DFT results

Al2VS4 [P-3m1]
functional: r2SCAN+rVV10
B_0: 43 GPa

Sc3SnB [Pm-3m]
functional: PBEsol
B_0: 89 GPa

Li5Mg2Cu4Ge4 [F-43m]
functional: r2SCAN+rVV10
B_0: 72 GPa

Cu3Hf2Nb2O12 [Pn-3]
functional: r2SCAN+U
B_0: 223 GPa

ScRu3B2 [P6/mmm]
functional: r²SCAN
B_0: 248 GPa

AgCd2InSb4 [Pc]
functional: r²SCAN
B_0: 47 GPa

Y2S3 [P63/m]
functional: r²SCAN
B_0: 44 GPa

NaN3 [Pnnm]
functional: r²SCAN
B_0: 28 GPa
lab value: NaN3 (C2/m): bulk modulus = 17.56 GPa (equation of state)

Ba3SrGa3Al3O12Te [P1]
functional: r²SCAN
B_0: 81 GPa

Na2HgSnS4 [I-4]
functional: r²SCAN
B_0: 31 GPa

Ba3La2Ge2Te4 [R3m]
functional: r2SCAN+rVV10
B_0: 43 GPa

ordered CdSe1.5S0.5 [P2_1]
functional: r2SCAN+rVV10
B_0: 63 GPa

B4O3N2 [C2/c]
functional: r2SCAN+rVV10
B_0: 97 GPa

Fe4AlSi3 [Im-3m]
functional: r²SCAN
B_0: 262 GPa

BiScSe [P4/nmm]
functional: r2SCAN+rVV10
B_0: 55 GPa

SnAs2S2 [R-3m]
functional: r2SCAN+rVV10
B_0: 33 GPa

2H-SnS2 [P-3m1]
functional: r²SCAN
B_0: 25 GPa
lab value: bulk modulus = 29 GPa (berndtite, single crystal, linear P-V fit to 5 GPa, static compression)

Na3Li3BeO4 [P6_3mc]
functional: r²SCAN
B_0: 78 GPa

Ag2HgSiTe4 [I-4]
functional: r²SCAN
B_0: 44 GPa

MoTc2C2 [P6_3/mmc]
functional: r²SCAN
B_0: 359 GPa

Sc2SbTe [P6_3/mmc]
functional: r²SCAN
B_0: 69 GPa

CaTcRuGe2 [I-4m2]
functional: r²SCAN
B_0: 112 GPa

D022 TaAl3
functional: r²SCAN
B_0: 143 GPa

WPt [Pmma]
functional: r2SCAN+rVV10
B_0: 332 GPa

CdSiO3 [I4_1/a]
functional: r²SCAN
B_0: 166 GPa

AsTeSe4 [C2/m]
functional: r2SCAN+D4
B_0: 34 GPa

SrHf3S6 [C2/m]
functional: r2SCAN+rVV10
B_0: 54 GPa

Ac4AsS3 [C2/m]
functional: r²SCAN
B_0: 73 GPa

Pd2B [Pbcn]
functional: r²SCAN
B_0: 189 GPa

ordered CdTe0.75Se0.25 [Pmm2]
functional: r2SCAN+rVV10
B_0: 45 GPa

BeGa2GeN4 [Pc]
functional: r²SCAN
B_0: 202 GPa

NbNF [P4/mmm]
functional: r²SCAN
B_0: 237 GPa